r2SCAN+rVV10 gives Hf2Zr2N3 (R3m) (-0.8% biaxial strain in the (0001) plane) an electronic DOS in a window of about ±0.2 eV centered on the Fermi energy of 0.631 states/eV per atom.

vdW-DF-C09 gives Mo₂VReS₈ (P6̄m2) a magnetic moment of 0.1 μ_B/atom.

PET-OMat-S (machine-learned potential) predicts that In3AlS4 (I-42m) has a formation energy of -0.6 eV atom⁻¹.

DFT (r2SCAN) gives ordered AlP₀.₄As₀.₆ (R3m) (remark: without LO-TO splitting) an ω_max(Γ) of 461 cm⁻¹.

PW91 gives SiGa (P6₃/mmc) (remark: doubtful: it includes the strain energy of another functional's geometry) an energy difference ΔE with respect to the I4̄m2 phase of 68.21 meV per atom.

DFT-PBEsol gives ZrCr₂MoN₄ (P3m1) (remark: not the ground state) a magnetic moment of 0.4 μ_B/atom.

DFT-PBE predicts that LiAgB2 (P-6m2) (at 6 GPa) has an electronic DOS in a window of about ±0.2 eV centered on the Fermi energy of 0.146 states/eV per atom.

Experiment gives unstrained Sr2NiMoO6 (I4/m) a = 5.547, c = 7.897 Å (295 K, neutron powder diffraction). DFT (r2SCAN) gives double perovskite Sr₂NiMoO₆ (I4/m) (uniaxially strained by +1% along [100]) a lattice parameter c of 7.895 Å, a density of 5.794 g/cm^3, a mean nearest-neighbour (NN) spacing of 2.070 Å, a shortest Sr nearest-neighbour distance of 2.621 Å and a distance from Sr to its farthest first-shell neighbor of 2.964 Å.